DFT results

## TiSSe [P-3m1], uniaxial strain ε = +2% along [1-100]
revTPSS results
electronic density of states near the Fermi level (within about 0.2 eV): 0.255 states/eV per atom

## NaLiW2O4 [C2/m], uniaxial strain ε = +4.5% along [010]
PBEsol results
largest W–ligand distance in the first coordination shell: 2.166 Å
average strain perpendicular to the loading direction: -1.057 %

## MnCoPdFe [P4mm]
PBE results
crystallographic density D_x: 8.749 g cm⁻³
mean nearest-neighbour (NN) spacing: 2.513 Å
lattice constant a: 2.906 Å
length of lattice vector c: 6.207 Å
mean distance between the iron site and the 12 closest atoms: 2.632 Å

## RuO2 [P42/mnm], -2.4% biaxial strain in the (001) plane
MACE-MPA-0 (machine-learned potential) results
mean atomic volume: 10.7 Å³ per atom
expt.: unstrained RuO2 (P42/mnm): volume = 10.45 Å³/atom (diffraction)